First-principles data

| compound | symmetry | measured | functional | result |
|---|---|---|---|---|
| TlBiI4 | C2/c | - | r²SCAN+rVV10 | number of 5p electrons per iodine atom in filled states 5.2; occupied I 5p band centre relative to the VBM -1.69 eV |
| VFeRuAl | F-43m | - | r²SCAN | ε′(633 nm) 49; imaginary permittivity ε″ at 633 nm 53 |
| YPt2Al4 | Pnma | - | r²SCAN | electronic density of states N(E_F) with SO coupling 0.37 per eV per atom; atomization energy per atom with SOC 5.14 eV per atom |
| BaBi2SnS6 | R3 | - | r²SCAN+rVV10 | C11 71.1 GPa; C12 62.7 GPa; C13 45.2 GPa; C33 66.0 GPa; C44 18.7 GPa; C14 -7.5 GPa |
| Rb3InBi2 | Ibam | - | r²SCAN+rVV10 | average Rb Bader charge 0.72 e; average In Bader charge 0.28 e; average Bi Bader charge -1.22 e |
| Lu3TaO7 | Pnma | - | r²SCAN shifted to the HSE06 gap | refractive index along the a axis at 589 nm 2.03; n_b(589 nm) 2.08; real part of the refractive index for E ∥ c at 589 nm 2.06 |
| MgGaO(BO3) | Pnma | - | HSE | theoretical energy gap 5.29 eV |
| Cs3Cu2HgF9 | P-3m1 | - | HSE | theoretical energy gap 3.00 eV |
| Sr2CmNbO6 | P21/c | - | r²SCAN | average volume per atom 14.6 Å3/atom |
| AgAlBrCl3 | P1 | - | r²SCAN+rVV10 | electron effective mass along a direction 9° from [1−10] 0.42 m_e; electron effective mass along a direction 13° from [111] 0.43 m_e; electron effective mass along a direction 9° from [11−1] 0.46 m_e |
| Ba3Ir2Zn7 | I4/mmm | - | r²SCAN | average volume per atom 26.3 Å3/atom |
| C8H12N6NiO6 | P21/c | - | r²SCAN+rVV10 | shear modulus 6.8 GPa; Young's modulus 18.5 GPa; Poisson coefficient 0.37; density 1.80 g/cc; bulk modulus (K) 18.4 GPa; A^U 18 |
| Pd3Cu2Ag2 | C2/m | - | r²SCAN | C46 -5.7 GPa |
| Y3Zn2In2 | C2/m | - | r²SCAN | plasma energy ħω_p 3.08 eV; root-mean-square Fermi velocity 3.79 ×10⁵ m/s; resistivity–mean free path product (ρλ) 21.8 ×10⁻¹⁶ Ω m²; minimum plasma frequency 2.28 eV; largest principal value of ω_p 3.49 eV; resistivity scaling figure of merit ρλ for the best axis 16.5 ×10⁻¹⁶ Ω m² |
| La2ZnGa2 | C2/m | - | r²SCAN | C11 79.6 GPa; C12 45.9 GPa; C13 34.4 GPa; C22 111 GPa; C23 29.3 GPa; C33 102 GPa |
| Ce4AsTe3 | I4/mmm | - | r²SCAN+rVV10 | absolute value of the spin moment μ_S at the Ce site (SOC included) 1.06 μ_B; spin contribution to the total magnetic moment with SOC 0.26 μB per formula unit |
| SrWON2 | Pca21 | - | r²SCAN | average Sr Bader charge 1.59 e; average W Bader charge 2.67 e; average O Bader charge -1.32 e; average N Bader charge -1.47 e |
| Mg4V2O9 | P-3c1 | - | r²SCAN | electron density-of-states effective mass 13 m_e; CB effective density of states at room temperature 1.2e+21 cm⁻³; energy difference between the first and second conduction bands 0.00 eV; m_h* 3.0 m_e; effective hole mass for density of states calculations 6.0 m_e; effective density of states for holes at room temperature 3.7e+20 cm⁻³ |
| InSnSb | P3m1 | - | r²SCAN+rVV10 | shear modulus 24.5 GPa; Young's modulus 61.6 GPa; Poisson coefficient 0.26; density 6.83 g/cc; bulk modulus (K) 42.5 GPa; A^U 1.6 |
| β-CsSb | - | volume 45.71 Å³/atom (diffraction) | r²SCAN+rVV10 | average volume per atom 45.4 Å3/atom |
| Nb3Ni4As4 | Pm | - | r²SCAN | number of 4d electrons per niobium atom in filled states 4.4; occupied Nb 4d band centre relative to E_F -2.91 eV; number of 3d electrons per nickel atom in filled states 8.8; occupied Ni 3d band centre relative to E_F -2.37 eV; number of 4s electrons per arsenic atom in filled states 1.5; occupied As 4s band centre relative to E_F -12.44 eV |
| Ca3LaBi3 | P213 | - | r²SCAN+rVV10 | electron density-of-states effective mass 7.1 m_e; CB effective density of states at room temperature 4.8e+20 cm⁻³; energy difference between the first and second conduction bands 0.00 eV; m_h* 0.33 m_e; effective hole mass for density of states calculations 0.61 m_e; effective density of states for holes at room temperature 1.2e+19 cm⁻³ |
| Sr5Mg4Ga4 | I4/m | - | r²SCAN | shortest Mg–Ga bond length 2.84 angstrom; shortest Sr–Ga bond length 3.33 angstrom |
| MgRh14Ir | P4/mmm | - | r²SCAN | average Mg Bader charge 1.61 e; average Rh Bader charge -0.10 e; average Ir Bader charge -0.19 e |